compound, space group, case, functional, remark, result, experiment
CoSbS, P213, "(001) surface, 8.8 Å film", revPBE, doubtful: it includes the strain energy of another functional's geometry, surface energy per unit area 0.90 J m-2, -
FeB-type TiB, -, "(001) face, 6.8 Å thick layer", PBE, -, electron work function 3.67 eV, -
Mo₂ReS₆, Cm, -, PBE+D3(BJ), -, E_form -0.80 eV atom⁻¹, -
B2 CsI, -, "(110) face, 9.6 Å thick layer", PBE0@PBE, -, theoretical minimum vertical band gap 5.051 eV, bulk CsI (Pm-3m): band gap 6.2 eV
Ga₂InSb₃, P3m1, "(11-20) face, 4.4 Å thick layer", PBEsol, -, surface energy per unit area 0.41 J m-2, -
ordered PbS₀.₈Te₀.₂, R-3m, "(11-20) face, 8.6 Å thick layer", r2SCAN, -, CBM depth below vacuum 3.30 eV, -
ScInAlN₃, P3m1, -, rev-vdW-DF2, doubtful, hole effective mass m_h* harmonically averaged over directions 0.715 m_0, -
NaSb, P2₁/c, "(001) face, 16.4 Å thick layer", LDA, doubtful: it includes the strain energy of another functional's geometry, surface energy per unit area 0.30 J m-2, -
Mo₃Ni, Pm-3m, "(111) face, 6.6 Å thick layer", PBEsol, -, ⟨d_NN⟩ 2.638 Å; slab thickness between the outermost nuclei 4.287 Å; closest atom–atom distance 2.627 Å, -
TiVSi₄, P2₁/m, -, PET-OMat-S (machine-learned potential), -, wavenumber of the lowest-lying optical phonon at the Brillouin zone centre (negative if imaginary) 168.8 1/cm, -
ordered AlSe₀.₅S₀.₅, -, "neutral missing S atom (VS) in a sheet, calculated in a cell of 36 atoms", PBEsol, -, CBM depth below vacuum 4.41 eV, -
theta-Al₂O₃, -, "(100) face, 17.4 Å thick layer", PBE, -, CBM depth below vacuum 2.56 eV, Al2O3 (amorphous): electron affinity 3 eV
In₄AlP₄As, Cm, "neutral As self-interstitial (Asᵢ), 30-atom cell, μ_i = μ_i(pure element)", PBE, doubtful: it includes the strain energy of another functional's geometry, defect formation energy 2.65 eV, -
HfSnS₄, C2/m, "freestanding sheet, layer count 2", PBE+D3(BJ), -, cleaving energy 0.35 J m-2, -
full-Heusler LiPd₂Ge, -, "neutral missing Ge atom (VGe), 32-atom cell, μ_i = μ_i(pure element)", rSCAN, doubtful: it includes the strain energy of another functional's geometry, defect formation energy 1.97 eV, -
SnHfSi₂O₈, Cmmm, -, SevenNet-l3i5 (machine-learned potential), -, volume per atom 10.3 A^3/atom, -
CGeSi₄, Imm2, "(100) face, 7.2 Å thick layer", PBE, -, density of electronic states g(E) within roughly 0.2 eV on either side of the Fermi level 0.269 states/eV per atom, -
Ge2NPO, Cc, "(010) surface, 9.3 Å film", HSE06@PBE, -, theoretical minimum vertical band gap 2.166 eV, -
Mo₃CrN₄, P-3m1, "In-on-Cr substitution (InCr), site fraction 1/4", r2SCAN, -, density of electronic states g(E) within roughly 0.4 eV on either side of the Fermi level 0.436 states/eV per atom, -
C, -, "P substitutional (PC) in a sheet, site fraction 1/32", HSE06, -, CBM depth below vacuum 3.82 eV, -
ordered Si₀.₅Ge₂.₅C₂, Cm, -, PBE, doubtful: the cell and its end members may not have kept one structure, excess enthalpy over a mechanical mixture of Cm Si₃C₂ and Cm Ge₃C₂ 51.73 meV/atom, -
ordered Hf₀.₂₅Ti₀.₇₅O₂, Cm, -, PBEsol, -, theoretical max. energy gap near E_F 2.876 eV; theoretical E_gap (HOMO-LUMO) 2.876 eV, -
Li₃Al₂GaO₆, C2/m, "(010) face, 4.3 Å thick layer", PBEsol, -, ionization potential (IP) 5.45 eV, -
Ta₂PdSe₆, C2/m, "neutral antisite Pd on the Ta sublattice (PdTa), 27-atom cell, μ_i = μ_i(pure element)", PET-MAD-S 1.6 (machine-learned potential), doubtful: it includes the strain energy of another functional's geometry, defect formation energy 3.38 eV, -
Ti₃VO₈, Cm, -, PET-OMat-S (machine-learned potential), -, maximum zone-centre phonon frequency ω_max of the modelled cell 864.7 1/cm; excess enthalpy over a mechanical mixture of C2/m VO₂ and C2/m TiO₂ 8.701 meV/atom, -
3R-MoS2, R3m, "sheet, 3 layers", LDA, doubtful, CBM depth below vacuum 4.51 eV, MoS2 (P63/mmc): electron affinity 4 eV
ordered Ge₀.₅Si₂.₅N₄, Pm, "neutral missing N atom (VN) (site 8 of 8), calculated in a cell of 28 atoms", PBE, -, mean outward relaxation of the nearest neighbours around the defect -0.080 Å; largest atomic shift in the host crystal 0.146 Å, -
Ga2AlAs3, Imm2, "(100) surface, 4.0 Å film", HSE06@PBE, -, CBM depth below vacuum 3.37 eV, -
Mn₂CoIrSi₂, Pmc2₁, -, PET-OMat-S (machine-learned potential), -, bulk modulus K 154 GPa, -
ilmenite-type NaNbO₃, -, "(10-11) face, 8.9 Å thick layer", PBE, -, CBM depth below vacuum 2.59 eV, -
Al₅InP₄As₂, Cm, -, PBEsol, -, volume per atom 22.0 A^3/atom, -
ZnHgSeTe, R3m, "(11-20) face, 8.6 Å thick layer", optB86b-vdW, doubtful: it includes the strain energy of another functional's geometry, surface energy per unit area 0.22 J m-2, -